{"compound": "SiTi2V", "space_group": "P4/mmm, tetragonal", "method": "PET-OMat-S (machine-learned potential)", "ΔEf [eV atom⁻¹]": -0.42}
{"compound": "N3Nb2Ta", "space_group": "P3m1, trigonal", "method": "PET-MAD-S 1.6 (machine-learned potential)", "ΔEf [eV atom⁻¹]": -0.93}
{"compound": "BiGe2SbTe5", "space_group": "P1, triclinic", "system": "ordered P1 structure with 67% unlike-atom pairs", "method": "GGA-PBE", "ΔEf [eV atom⁻¹]": -0.10}
{"compound": "AsIn5NP3", "space_group": "Cc, monoclinic", "system": "ordered Cc structure with 47% unlike-atom pairs", "method": "GGA-PBE", "ΔEf [eV atom⁻¹]": -0.10}
{"compound": "B4CoFe3", "space_group": "C222, orthorhombic", "method": "GGA-PBEsol", "ΔEf [eV atom⁻¹]": -0.44}
{"compound": "LuCu4Al8", "space_group": "I4/mmm", "method": "rSCAN", "remark": "doubtful: it includes the strain energy of another functional's geometry", "ΔEf [eV atom⁻¹]": -0.32}
{"compound": "HfSe8Zr3", "space_group": "Amm2, orthorhombic", "method": "GGA-PBE", "remark": "doubtful: it includes the strain energy of another functional's geometry", "ΔEf [eV atom⁻¹]": -1.09}
{"compound": "Al2N5Sc2Y", "space_group": "R-3m, rhombohedral", "method": "RPBE", "remark": "doubtful: it includes the strain energy of another functional's geometry", "ΔEf [eV atom⁻¹]": -1.27}
{"compound": "Cd2Zn3O5", "space_group": "R3m", "method": "GGA-PBEsol", "ΔEf [eV atom⁻¹]": -1.25}
{"compound": "Si7C3Ge4", "space_group": "R3m", "method": "revTPSS", "remark": "doubtful: it includes the strain energy of another functional's geometry", "ΔEf [eV atom⁻¹]": 0.27}
{"compound": "CuPt", "space_group": "Pmmn, orthorhombic", "method": "RPBE", "ΔEf [eV atom⁻¹]": -0.10}
{"compound": "AlB2-type Ni2Th", "method": "MACE-MPA-0 (machine-learned potential)", "ΔEf [eV atom⁻¹]": -0.43}
{"compound": "NaO3I", "space_group": "P213", "method": "revPBE", "remark": "doubtful: it includes the strain energy of another functional's geometry", "ΔEf [eV atom⁻¹]": -0.67, "experimental value": "NaO3I (Pnma): formation enthalpy -481.8 kJ/mol (298.15 K, National Bureau of Standards evaluation of thermochemical measurements)"}
{"compound": "HfSiV", "space_group": "F-43m, cubic", "method": "r²SCAN+rVV10", "remark": "doubtful: it includes the strain energy of another functional's geometry", "ΔEf [eV atom⁻¹]": 0.19}
{"compound": "AuLiTe4", "space_group": "P2/c", "method": "r2SCAN meta-GGA", "ΔEf [eV atom⁻¹]": -0.33}
{"compound": "Sr2PbTiO6", "space_group": "P4mm", "method": "SevenNet-0 (machine-learned potential)", "remark": "doubtful: it relaxed to a cell whose proportions differ from the given one's by over 8%", "ΔEf [eV atom⁻¹]": -2.42}
{"compound": "AgEuHfO6W", "space_group": "F-43m, cubic", "method": "GGA-PBEsol", "ΔEf [eV atom⁻¹]": -2.40}
{"compound": "MoO6Ta3", "space_group": "R3, rhombohedral", "method": "GGA-PBEsol", "ΔEf [eV atom⁻¹]": -2.12}
{"compound": "In2Al4Sb3As3", "space_group": "Cm", "method": "SCAN", "remark": "doubtful: it includes the strain energy of another functional's geometry", "ΔEf [eV atom⁻¹]": -0.33}
{"compound": "GaInSe2", "space_group": "P-3m1, trigonal", "method": "PBE+D3(BJ)", "ΔEf [eV atom⁻¹]": -0.49}
{"compound": "GdKSeTe", "space_group": "R3m, rhombohedral", "method": "GGA-PBE", "ΔEf [eV atom⁻¹]": -1.58}
{"compound": "CaMgF4", "space_group": "P4/mmm", "method": "PET-MAD-S 1.6 (machine-learned potential)", "ΔEf [eV atom⁻¹]": -3.94}
{"compound": "C3Si5", "space_group": "R3m, rhombohedral", "method": "r2SCAN meta-GGA", "ΔEf [eV atom⁻¹]": 0.21}
{"compound": "CuFeO7P2", "space_group": "C2, monoclinic", "method": "GGA-PBEsol", "ΔEf [eV atom⁻¹]": -1.78}
{"compound": "HfNbO6Sr2", "space_group": "P4/mmm, tetragonal", "method": "DFT-LDA", "ΔEf [eV atom⁻¹]": -3.57}
{"compound": "B2NAs", "space_group": "P3m1", "method": "SevenNet-0 (machine-learned potential)", "remark": "doubtful: it relaxed to a cell whose proportions differ from the given one's by over 8%", "ΔEf [eV atom⁻¹]": -0.01}
{"compound": "Cu3LiSn2", "space_group": "P-3m1, trigonal", "method": "PET-MAD-S 1.6 (machine-learned potential)", "ΔEf [eV atom⁻¹]": 0.07}
{"compound": "Pb2SnSe4", "space_group": "Ama2", "method": "AM05", "ΔEf [eV atom⁻¹]": -0.43}
{"compound": "linnaeite (tricobalt tetrasulfide)", "method": "GGA-PBEsol", "ΔEf [eV atom⁻¹]": -0.57, "experimental value": "formation enthalpy -347.5 kJ/mol (linnaeite, 298 K)"}
{"compound": "LaTaO4 (lanthanum tantalate)", "space_group": "P21/c, monoclinic", "method": "SevenNet-l3i5 (machine-learned potential)", "ΔEf [eV atom⁻¹]": -3.16}
{"compound": "MoNiSi", "space_group": "F-43m, cubic", "method": "r2SCAN meta-GGA", "remark": "doubtful: it includes the strain energy of another functional's geometry", "ΔEf [eV atom⁻¹]": -0.03}
{"compound": "O12Re3W", "space_group": "Pmm2, orthorhombic", "method": "r2SCAN meta-GGA", "remark": "doubtful: it includes the strain energy of another functional's geometry", "ΔEf [eV atom⁻¹]": -1.72}